First-principles data

With r2SCAN meta-GGA, we obtain for SrPd3Cu2 in P6/mmm a calculated band gap of 0.00 eV.

Calculations on rhombohedral K2Pb2O3 in R32 with r2SCAN meta-GGA yield an electronic permittivity of 4.39, a lowest optical vibration of -44 cm⁻¹ and a highest vibration at Γ, with the longitudinal shift of 653 cm⁻¹.

With HSE06 hybrid DFT, we obtain for tetragonal Cs2AuCl in P4/mmm a calculated band gap of 1.89 eV.

With r2SCAN+rVV10, we obtain for Ca6N3H2I in P-3m1 a net magnetic moment of 0.00 μB per atom.

Calculations on KTl2BiCl6 in R-3 with r2SCAN+rVV10 yield a formation energy of -1.44 eV per atom.

With HSE06, on the structure from r2SCAN+rVV10, of the electrons alone, at long wavelengths, we obtain for RbSn2Cl5 in I4/mcm a birefringence in HSE06 of 0.239 and a refractive index in HSE06 of 1.956.

Measurements on WS2 (single layer, P63/mmc) find a hole mass of 0.4 m_e (monolayer, film, 110 K, ARPES). With a calculation of effective masses (r2SCAN on HSE06+D3's structure, without spin-orbit coupling), we obtain for rhombohedral WS2 in R3m a hole mass in the lightest direction of 0.51 mₑ, a hole mass in the heaviest direction of 0.77 mₑ, a holes' distance to the next band at their edge of 2.57 eV, an electrons' least distance to the next band, among the states near their edge of 1.12 eV and a holes' least distance to the next band, among the states near their edge of 2.46 eV.

Calculations on Li2AuPSe4 in I-4 with r2SCAN meta-GGA yield a density of 4.91 g/cm³, an energy above competing phases of 105 meV/atom and a cohesive energy of 3.08 eV/atom.

Calculations on LiSmHoAl in F-43m with PBEsol, quasi-harmonic to first order yield a mean linear thermal expansion at 300 K by PBEsol of 11.3 10⁻⁶/K, a mean linear thermal expansion from 300 to 1000 K by PBEsol of 11.9 10⁻⁶/K and a mean Grüneisen parameter at 300 K by PBEsol of 1.00.

In the lab, ZnSnAs2 (I-42d) shows a density of 5.53 g/cm³ (chalcopyrite, pycnometric). With r2SCAN meta-GGA, we obtain for chalcopyrite ZnSnAs2 in I-42d a density of 5.48 g/cm³.

Calculations on tetragonal BaMgSb2 in I4/mmm with r2SCAN+rVV10 yield a density of 5.25 g/cm³, a cohesive energy of 3.34 eV/atom and a states at Fermi level of 0.161 per eV per atom.

With HSE06+D3, we obtain for orthorhombic CuSi2P3 in Cmc2_1 a formation energy of -0.25 eV per atom.

With r2SCAN+rVV10, we obtain for SbO(AsO4) in P212121 a formation energy of -1.43 eV per atom.

With r2SCAN+rVV10, we obtain for tetragonal SrRuP in P4/nmm a calculated band gap of 0.00 eV.

Calculations on Na5As2H in R3m with DFT (PBEsol) yield a density of 2.49 g/cm³.

With r2SCAN+rVV10, we obtain for tetragonal SrCu2Si2 in I4/mmm a calculated band gap of 0.00 eV.